orthorhombic CGeSi (space group Ima2), pressure: 4.5 GPa / r²SCAN / longest Ge bond length in the first coordination shell 2.120 Å / ΔV/V0 -3.924 %
hexagonal B2InN3 (space group P63/m), pressure: 3 GPa / optB88-vdW / volume per atom 10.7 Å^3/atom
tetragonal Nb3W2 (space group I4/mmm) / r²SCAN / C33 339.4 GPa / C44 37.41 GPa / Poisson's ratio from the Hill-averaged bulk and shear moduli 0.388 / vL (polycrystal) 4.846 km s⁻¹ / transverse elastic wave velocity in the polycrystal 2.071 km s⁻¹ / Debye temperature derived from elastic moduli 270.8 K
tetragonal Ni8Zn (space group I4/mmm), +1% uniaxial strain parallel to [110] / GGA-PBEsol / volume per atom 10.6 Å^3/atom
monoclinic Gd3O3Sb (space group C2/m), pressure: 10 GPa / GGA-PBEsol (remark: not the ground state) / unit-cell parameter a 12.69 Å / b-axis lattice constant 3.838 Å / c-axis lattice parameter 11.33 Å / volumetric mass density 8.866 g/cm^3 / mean nearest-neighbour distance 2.309 Å / d_min(Gd–first shell) 2.150 Å; vs experimental value: Gd3O3Sb (C2/m): a = 13.272, b = 3.897, c = 11.878 Å (293 K, X-ray diffraction, on the paper's own axes)
CaYPd4Si2P2 (space group P4mm), +2% uniaxial strain along [110] / r²SCAN / volume per atom 16.9 Å^3/atom
trigonal Pb3Se5TeZn3 (space group P3m1) / DFT-LDA / volume per atom 29.2 Å^3/atom
orthorhombic CaO4Sr3 (space group Cmmm) / r²SCAN / unit-cell parameter a 7.195 Å / b-axis lattice constant 10.17 Å / c-axis lattice parameter 3.595 Å / volumetric mass density 4.635 g/cm^3 / mean nearest-neighbour distance 2.518 Å